Experimentally, unstrained Pd3Sn (Pm-3m) has a volume of 15.71 Å³/atom (diffraction). At the DFT-r2SCAN level, L12 Pd3Sn in Pm-3m, cubic (ε_biax = +3% in the (110) plane) shows a mean atomic volume of 16.6 Å3/atom.
According to SevenNet-0 (machine-learned potential), Sc4PS4 in I4/m, tetragonal has a mean atomic volume of 20.0 Å3/atom.